DFT results

PET-MAD-S 1.6 (machine-learned potential) gives tetragonal CsCdAs [P4/nmm, #129] (remark: without LO-TO splitting) an ω_max(Γ) of 163 1/cm. r²SCAN gives tetragonal MgAl2Se4 [I-42m, #121] ((001) plane strained biaxially by +3%) (remark: without LO-TO splitting) an ω_max(Γ) of 396 1/cm. PET-OMAD-S (machine-learned potential) gives trigonal CSi3 [P-3m1, #164] (remark: without LO-TO splitting) an ω_max(Γ) of 731 1/cm. PBEsol gives cubic CuSnBi [F-43m, #216] (4.5 GPa) (remark: without LO-TO splitting) an ω_max(Γ) of 130 1/cm. PBEsol gives rhombohedral InGa4P2Sb3 [R3m, #160] (remark: without LO-TO splitting) an ω_max(Γ) of 347 1/cm. HSE06 gives trigonal HfNb2Au9 [P-3m1, #164] (remark: doubtful: a missing or small moment may come from starting with too little spin, or none; without LO-TO splitting) an ω_max(Γ) of 141 1/cm. PBEsol gives orthorhombic SnGe3Si6 [Imm2, #44] (remark: without LO-TO splitting) an ω_max(Γ) of 471 1/cm. PBEsol predicts that Sr3Zn4 [Immm] (remark: without LO-TO splitting) has an ω_max(Γ) of 163 1/cm. r²SCAN gives orthorhombic GeSi5C2 [Pmm2, #25] (uniaxial strain ∥ [100]: +2.4%) (remark: without LO-TO splitting) an ω_max(Γ) of 659 1/cm. r2SCAN+D3(BJ) predicts that trigonal InGaSTe [P-3m1, #164] ((0001) plane strained biaxially by -0.5%) (remark: without LO-TO splitting) has an ω_max(Γ) of 285 1/cm. r²SCAN predicts that tetragonal LiCu2SbS4 [I-4, #82] (remark: without LO-TO splitting) has an ω_max(Γ) of 392 1/cm. r²SCAN predicts that orthorhombic CaPtGe [Imm2, #44] (1.5 GPa) (remark: without LO-TO splitting) has an ω_max(Γ) of 242 1/cm. PET-OMat-S (machine-learned potential) gives tetragonal MoP [I41md, #109] (remark: without LO-TO splitting) an ω_max(Γ) of 423 1/cm. In experiments on MoP (P-6m2), the highest zone-centre phonon is 409 cm⁻¹ (single crystal, Raman at room temperature). r2SCAN+D3(BJ)-ATM gives RaSnO3 [Pm-3m] (remark: without LO-TO splitting) an ω_max(Γ) of 566 1/cm. HSE06 predicts that NbIrCo [P63/mmc] (+1.2% uniaxial strain along [11-20]) (remark: without LO-TO splitting) has an ω_max(Γ) of 243 1/cm. LDA gives trigonal SnPbGe2Te6 [P312, #149] (remark: without LO-TO splitting) an ω_max(Γ) of 269 1/cm. LDA predicts that trigonal Cr6S [P-31m, #162] (remark: without LO-TO splitting) has an ω_max(Γ) of 548 1/cm. r2SCAN+D3(BJ) gives monoclinic Al2SSe2 [C2/m, #12] (remark: without LO-TO splitting) an ω_max(Γ) of 461 1/cm. AM05 gives tetragonal Cs2MgH4 [I4/mmm, #139] (+1.6% strain along [100], no Poisson relaxation) (remark: without LO-TO splitting) an ω_max(Γ) of 989 1/cm. r²SCAN predicts that hexagonal K4Na2PSb [P-6m2, #187] (remark: without LO-TO splitting) has an ω_max(Γ) of 179 1/cm. PBEsol gives CuGaSTe [I212121] (remark: without LO-TO splitting) an ω_max(Γ) of 297 1/cm. r²SCAN predicts that tetragonal Na2TlNbO4 [I-42m, #121] (remark: without LO-TO splitting) has an ω_max(Γ) of 806 1/cm. PBEsol gives orthorhombic Tl2PdO2 [Cmc21, #36] (remark: without LO-TO splitting) an ω_max(Γ) of 505 1/cm. r²SCAN gives tetragonal In2Al2PAs3 [P-4m2, #115] ((110) plane strained biaxially by +2%) (remark: without LO-TO splitting) an ω_max(Γ) of 371 1/cm. SevenNet-0+D3(BJ) (machine-learned potential) predicts that cubic Sr6SnGeNF [F-43m, #216] (remark: without LO-TO splitting) has an ω_max(Γ) of 354 1/cm. PBEsol predicts that rhombohedral BaCaTe2 [R3m, #160] (in the unit cell of BaSrTe2) (remark: without LO-TO splitting) has an ω_max(Γ) of 178 1/cm. SevenNet-0 (machine-learned potential) predicts that rhombohedral In2Al3As2Sb3 [R3m, #160] ((0001) plane strained biaxially by -3%) (remark: without LO-TO splitting) has an ω_max(Γ) of 308 1/cm. PBEsol predicts that cubic ZnAgRhH6 [F-43m, #216] (remark: without LO-TO splitting) has an ω_max(Γ) of 1964 1/cm. r²SCAN predicts that A15 Ti3Pt (4.5 GPa) (remark: without LO-TO splitting) has an ω_max(Γ) of 318 1/cm. HSE06 predicts that cubic In2MnZnF6 [Fm-3m, #225] ((110) plane strained biaxially by -2%) (remark: without LO-TO splitting) has an ω_max(Γ) of 480 1/cm. HSE06 predicts that B4 ZnO (shear strain of +4.5% between the [1-100] and [11-20] directions) (remark: without LO-TO splitting) has an ω_max(Γ) of 549 1/cm. Experimentally, unstrained ZnO (P63mc) has a highest zone-centre phonon of 551.7 cm⁻¹ (single crystal, 10 K, inelastic neutron scattering). r²SCAN gives Sr5LaMg2Ag4 [I4/mmm] (remark: without LO-TO splitting) an ω_max(Γ) of 169 1/cm.